Calculated properties

r2SCAN meta-GGA gives ZrGeO₄ (No. 141) (-0.5% biaxial strain in the (001) plane) a unit cell dimension a of 6.679 Å, a c of 6.297 Å, a density ρ of 5.388 g/cc, a mean NN distance of 1.804 Å, a shortest Ge–neighbor distance in the first coordination shell of 1.741 Å and a maximum first-shell bond length around germanium of 1.741 Å. When unstrained ZrGeO4 (I41/amd) is measured, a = 6.694, c = 6.265 Å (powder, X-ray diffraction).
TPSS predicts that I₄BrF₃ (No. 44) (remark: doubtful: it includes the strain energy of another functional's geometry) has an energy relative to the composition-weighted average of IBr and IF in their Cmcm forms of -13.18 meV/atom.
r2SCAN meta-GGA predicts that CsHgZn₃As₃ (No. 25) has a lowest zone-center optical phonon frequency (negative if imaginary) of -62.69 1/cm.
r2SCAN meta-GGA predicts that K2WO4 (I-42m) has a ΔH_f of -2.30 eV atom⁻¹. Experimentally, K2WO4 (monoclinic, C2/m) has a formation enthalpy of -1580 kJ/mol.
HSE06 hybrid DFT predicts that Mn₅Al₂ (No. 166) has an average DOS within approximately ±0.2 eV of the Fermi level of 0.379 states/eV per atom, a near-E_F spin polarization of -39.54 % and a largest single-site spin moment (m_max) of 4.335 μ_B.
r2SCAN meta-GGA gives LaAg₃Si₂ (No. 65) a dimensionless electron–phonon coupling λ_el-ph of 0.934 and an electron mean free path λ (300 K) of 5.073 nm.
r2SCAN meta-GGA predicts that ordered AlAs₀.₈Sb₀.₂ (No. 82) (-1.6% uniaxial strain along [001]) has a lowest zone-center optical phonon frequency (negative if imaginary) of 105.2 1/cm, an average κ_L at room temperature of 50.26 W m⁻¹ K⁻¹, a 300 K lattice thermal conductivity (LTC) transverse to the c axis of 51.01 W m⁻¹ K⁻¹, a lattice thermal conductivity in the c direction at room temperature of 48.77 W m⁻¹ K⁻¹ and a lattice thermal conductivity (κ_xx + κ_yy + κ_zz)/3 at room temperature with one isotope per element of 50.93 W m⁻¹ K⁻¹.
r2SCAN-L predicts that TiPd₂Zn (No. 139) has an average volume per atom of 14.8 Å3/atom.